Simulation summary

- MnPd in P4/mmm, +1.5% uniaxial strain along [001]: DFT-PBEsol mean atomic volume 14.1 Å³/atom [experiment: unstrained MnPd (P4/mmm): volume = 14.84 Å³/atom (diffraction)]
- FeCoC in P2/m, spins parallel: DFT-PBEsol magnetic moment 0.50 μB per atom
- Hg5SeTe4 in #119, shear strain of +1.8% between the [001] and [110] directions: DFT-PBEsol E(ε) − E(0) 0.655 meV atom⁻¹, shear stress 0.352 GPa
- Cu2GeSe3 in #36, ε_biax = -0.5% in the (010) plane: DFT-HSE06 mean atomic volume 21.8 Å³/atom [experiment: unstrained Cu2GeSe3 (Cc): volume = 21.48 Å³/atom (293 K, diffraction)]
- WTeO6 in Cmmm, +1.6% biaxial strain in the (100) plane: DFT-r2SCAN longest O bond length in the first coordination shell 1.931 angstrom, lattice strain Δd/d0 of the (100) planes -0.490 %
- Ba3MgTa2O9 in P-3m1: AM05 theoretical electronic band gap 3.33 eV
- K2PuCl6 in P-3m1: DFT-PBEsol theoretical electronic band gap 0.28 eV
- ZrPtSn2S8 in #12: DFT-r2SCAN ⟨d⟩ from the Pt site to its 6 NNs 2.414 angstrom
- Lu6O6SeS2 in #162: r²SCAN-L hole effective mass (harmonic mean over directions) 0.850 m₀
- ZnCd7SeTe7 in #25: DFT-r2SCAN E_form -0.57 eV atom⁻¹
- ZnIn2PbAs4 in #121: DFT-r2SCAN softest optical mode frequency at q = 0 (negative if unstable) 52.41 1/cm
- Ag3Rh3Ir6Al4 in #8, at 6 gigapascals: DFT-HSE06 theoretical electronic band gap 0.00 eV
- Ca6W2N6O in #148: r²SCAN+rVV10 mean atomic volume 16.2 Å³/atom
- YBa2Ag3O6 in P4/mmm, at 16 GPa: DFT-r2SCAN lattice parameter a 3.952 angstrom, lattice parameter c 11.46 angstrom, ρ 7.265 g/cm^3, average nearest-neighbor distance 2.145 angstrom, distance from silver to the closest atom in its first coordination shell 1.947 angstrom, longest Ag bond length in the first coordination shell 1.978 angstrom
- CaCuCl4 in #140: DFT-HSE06 lattice parameter a 6.701 angstrom, lattice parameter c 12.42 angstrom, ρ 2.923 g/cm^3, average nearest-neighbor distance 2.392 angstrom
- CsPbI3 in #63: DFT-PBEsol mean atomic volume 44.4 Å³/atom [experiment: CsPbI3 (Pnma): volume = 44.51 Å³/atom (295 K, diffraction)]